Simulation summary

Within HSE06, InAl3BiAs3 in Pm, No. 6 is found to have a heat of formation of -0.4 eV per atom. BiNbO4 in Cmc2_1, No. 36 (+2.25% [010] uniaxial strain, lateral dimensions fixed) was studied in HISS, where its calculated Eg^dir equals 4.518 eV, its energy relative to the unstrained structure equals 2.695 meV atom⁻¹ and its σ_uniaxial (tensile > 0) equals 2.781 GPa. As measured, unstrained BiNbO4 (P-1) has a band gap of 3.36 eV (powder, diffuse reflectance). chalcopyrite ZnSnP2 in I-42d, No. 122 was studied in HSE06 (remark: without LO-TO splitting), where its highest Γ-point phonon frequency equals 361 cm^-1. Within r²SCAN+D3(BJ)-ATM, Zn4SSeTe2 in Cm, No. 8 is found to have a calculated bandgap of 0.9 eV.